[band alignment in G0W0 (on r2SCAN's bands)] SnCa₃Se₄(001) (P4/mmm) (remark: from the mean of two faces 1.2 eV apart; about 0.5 eV less on a face of like energy): IP (G0W0) = 4.46 eV, E_vac − E_CBM (G0W0, most stable face) = 3.54 eV
[hybrid DFT (HSE06)] TmHI₂ (P6₃/mmc) (remark: 4f levels left out): computed energy gap = 3.6 eV
[the study of adsorption in HSE06+D4 (starting from r2SCAN's structures)] BaCaTi2O6 (Amm2), (010) surface, slab: large: E_ads(H) from HSE06+D4 = -0.01 eV
[r2SCAN+rVV10] HfCu₂Ba₂Se₅ (C2/m): ΔH_f = -1.5 eV/atom
[hybrid DFT (HSE06)] In₂Ca₃Br₈ (R-3m): computed lowest direct bandgap = 4.29 eV
[r2SCAN+rVV10] Cs2HgSnTe4 (I-42m), (201) surface: surface formation energy = 0.3 J m-2
[DFT (r2SCAN)] pyrochlore Y₂Ge₂O₇ (Fd-3m): bulk elastic modulus = 216 GPa
[the study of doping limits (r2SCAN+rVV10, against HSE06's band edges)] V₂O₅ (Pnma): upper limit of the Fermi level under n-type doping, measured down from the CBM = -0.26 eV, VBM-referenced Fermi energy at the hole-doping limit = 1.93 eV
[DFT (r2SCAN)] GaRhTa (P-62m): ΔH_f = -0.6 eV/atom
[a hydrogen-like model (on r2SCAN's band mass)] Ir₃Si₅ (P2₁/c), Ru_Ir center (remark: a hydrogen-like estimate): acceptor ionization energy = 0.01 eV, depth of the deepest CTL from the closest band edge = 0.01 eV
[DFT (r2SCAN)] InAsO₃ (R3m): average volume per atom = 16 Å³/atom
[DFT-PBEsol] Sc₇La₈CaO₂₄(201) (P-1): ionization energy = 5.4 eV
[a fit to the RPA's screening (on r2SCAN's bands)] RhAlNa₂O₄ (C2/m): screening parameter μ = 1.42 Å⁻¹
[DFT (r2SCAN)] ZrPbO₃ (Amm2): average volume per atom = 15 Å³/atom [observed: volume 14.36 Å³/atom (diffraction)]
[hybrid DFT (HSE06)] Y₂CaO₄ (Pnma): computed lowest direct bandgap = 5.32 eV
[DFT (r2SCAN)] Ti3SiC2 (P63/mmc), (10-10) surface: adsorption energy E_ads of H at the r2SCAN level = -0.10 eV
[r2SCAN+rVV10] Ta₂MnTe₆ (C2/m): ΔH_f = -0.4 eV/atom
[r2SCANh] Al₁₅PdZn₈O₃₂ (C2/m): ΔH_f = -2.8 eV/atom
[DFT (r2SCAN)] Al₁₆Pd₇Zr₆(110) (Fm-3m): surface formation energy = 1.7 J m-2
[DFT (r2SCAN)] Ag16Ga7SbB8S32 (I-4), (110) surface: surface formation energy = 0.3 J m-2
[DFT (r2SCAN)] RuScSi(201) (Pnma): WF = 3.8 eV
[DFT (r2SCAN)] Ir₅Co (Cmmm): computed energy gap = 0.0 eV
[DFT (r2SCAN)] Zn₄TiZr₃ (P4/mmm): ΔH_f = -0.3 eV/atom
[the study of adsorption in BEEF-vdW (on RPBE's structures)] Zr5Si3N (P63/mcm), (11-22) surface: BEEF-vdW ensemble spread of the O* binding energy = 0.38 eV
[DFT (r2SCAN)] FeB-type TiB: bulk elastic modulus = 216 GPa
[DFT (r2SCAN)] Zr5NiSb3 (P63/mcm): ΔH_f = -0.8 eV/atom
[DFT (r2SCAN)] ZrMgO₃ (R-3): bulk elastic modulus = 156 GPa
[r2SCAN+rVV10] Sn₂CdBeAs₄ (I-42m): lowest formation energy of an A_B + B_A antisite defect pair = 0.60 eV
[DFT (r2SCAN)] HfPt2 (Cmcm): ΔH_f = -1.1 eV/atom
[r2SCAN, from the Fermi surface] B2 MnNi (Pm-3m): average Drude plasma frequency = 6.34 eV
[HSEsol] WNbO₅ (C2/c): net magnetic moment μ = 0.1 μB per atom
[DFT (r2SCAN)] Pt₄Sr₂Si₂As (I-4m2): bulk elastic modulus = 114 GPa